r2SCAN+U+rVV10 run on Tl₂CaMnI₆ (R3) finished: atomic volume = 39.4 Å³/atom
r2SCAN run on Cs₂Al₂O₃F₂ (C2/m) finished: atomic volume = 18.6 Å³/atom
r2SCAN run on Hf₄Cu₂Zn₅ (P2/m) finished: atomic volume = 16.8 Å³/atom
r2SCAN run on Ag₂Cr₂O₇ (C2/m) finished: atomic volume = 14.4 Å³/atom [experiment: Ag2Cr2O7 (P-1): volume = 13.74 Å³/atom (diffraction)]